C1 Ge1 Pb2 (space group I-42d) | PBEsol | DOS within ~0.2 eV of E_F: 0.117 states/eV per atom
Ti2AlC (space group R-3m) | r2SCAN | cell parameter a: 3.056 Å | unit-cell edge length c: 20.66 Å | calculated density: 4.017 g/cc | average distance from each atom to its closest neighbor: 2.302 Å | min. C–1NN distance: 2.103 Å | longest C bond length in the first coordination shell: 2.103 Å [measured: Ti2AlC (211 MAX phase, P63/mmc): density = 4.1 g/cm³]
PbCdS2 (space group P3m1) | mTASK | theoretical energy band gap: 2.0 eV
manganese aluminum boride MAB phase, biaxially strained by +2% in the (001) plane | MACE-MPA-0 (machine-learned potential) | cell volume per atom: 9 Å3/atom [measured: unstrained Mn2AlB2 (Cmmm): volume = 9.35 Å³/atom (diffraction)]
ordered LaCN2I0.5Br0.5 (space group Pm) | PET-OMat-S (machine-learned potential) | bulk elastic modulus: 66 GPa
C1 Ge2 Si1 (space group P-4m2), uniaxially strained by +2.25% along [110] | LDA | DOS within ~0.2 eV of E_F: 0.062 states/eV per atom | strain energy E_s: 3.579 meV atom⁻¹ | σ_uniaxial (tensile > 0): 3.442 GPa
ordered LuTe0.5S0.5 (space group R3m) | HSE06 | cell volume per atom: 23 Å3/atom
Ba2 Bi1 Li2 Sb1 (space group P-6m2) | PBEsol | θ_D from elastic constants: 218.9 K
Cd2 La1 (space group Fd-3m) | r2SCAN | electron-phonon coupling constant λ: 0.516 | electron mean free path λ (300 K): 4.752 nm
ordered Ga0.25Al0.75N (space group P-43m), biaxially strained by +0.75% in the (001) plane | r2SCAN (remark: without LO-TO splitting) | highest Γ-point phonon frequency: 722 1/cm
H6 Ir1 La1 (space group R-3m), biaxially strained by -1.2% in the (11-20) plane | HISS | theoretical energy band gap: 4.0 eV
Ir3 Mg1 Zr2 (space group P4/mmm) | r2SCAN+D3(BJ)-ATM | formation energy from the elements: -0.8 eV atom⁻¹
La2PtPdP2 (space group P-6m2), +2% biaxial strain in the (0001) plane | r2SCAN | strain perpendicular to the (0001) plane: -1.785 %
B2 Cu1 Ti2 (space group Cmmm) | PET-OMAD-S (machine-learned potential) | bulk elastic modulus: 177 GPa
ordered Zn0.5Cd0.5CN2 (space group R-3m), 1:1 superlattice | PBEsol | theoretical energy band gap: 2.1 eV
GaAlB2Sb4 (space group Cm) | HSE06 | cell volume per atom: 23 Å3/atom
Ag2InScO4 (space group P-3m1) | PBEsol | minimum optical phonon frequency ω_min at the Γ point (imaginary modes negative): 31.99 1/cm | ⟨ε_∞⟩: 5.879 | polarization-averaged long-wavelength refractive index: 2.425
Cd2 Mg1 Se1 Te2 (space group Cm), at 4 GPa | r2SCAN-L | theoretical minimum direct band gap: 1.650 eV
Al1 Ga1 Mg1 S2 Se1 Te1 (space group P1), +1.6% biaxial strain in (001), no Poisson relaxation | HSE12 | theoretical energy band gap: 3.2 eV
Ga1 Ge1 Mg4 Pt2 (space group P-6m2) | r2SCAN | DOS within ~0.2 eV of E_F: 0.148 states/eV per atom
Ge1 K1 Sb1 (space group P63mc) | PBEsol+D3 (remark: doubtful) | effective mass of electrons: 0.24 mₑ
ordered Ta1.25Nb0.75Se (space group I4mm) | optB88-vdW | DOS within ~0.4 eV of E_F: 0.566 states/eV per atom
Re3 S6 Te2 W1 (space group P3m1) | optB86b-vdW | theoretical energy band gap: 0.0 eV
BAl2N3 (space group Cc), -1% biaxial strain in the (100) plane | r2SCAN | cell volume per atom: 9 Å3/atom
Ba2Sc2P2C (space group I4/mmm), on the lattice of Ba2Sc2P2O | vdW-DF3-opt2 | DOS within ~0.2 eV of E_F: 0.292 states/eV per atom
beta1-Cu3Al (space group Fm-3m), +1% biaxial strain in the (111) plane | r2SCAN | DOS within ~0.2 eV of E_F: 0.258 states/eV per atom | mean carrier speed at the Fermi energy: 12.15 10⁵ m/s | strain energy E_s: 2.552 meV atom⁻¹ | average of the two in-plane principal stresses (tension taken as positive): 3.388 GPa
AuRhCu2 (space group P4/mmm) | LDA (remark: doubtful: it relaxed to a cell whose proportions differ from the given one's by over 8%) | formation energy from the elements: 0.1 eV atom⁻¹
Mo1 Pt2 (space group Immm) | PET-MAD-S 1.6 (machine-learned potential) | cell volume per atom: 15 Å3/atom [measured: volume = 15.06 Å³/atom (diffraction)]
O7 Si2 Sr1 Ti1 (space group Cmcm) | PBEsol | ε(0): 11
Mo3 S2 Se6 V1 (space group P3m1) | rVV10 | magnetic moment per atom: 0.1 μB/atom
Ga1 Pt1 Ta1 (space group F-43m) | MS2 | effective mass of electrons: 0.19 mₑ
ordered Zn0.5Cd0.5S0.25Se0.5Te0.25 (space group P1) | HSE06 (remark: doubtful: it includes the strain energy of another functional's geometry) | E_mix (ref. Zn4SSe2Te and Cd4SSe2Te, both I-4): 4.341 meV atom⁻¹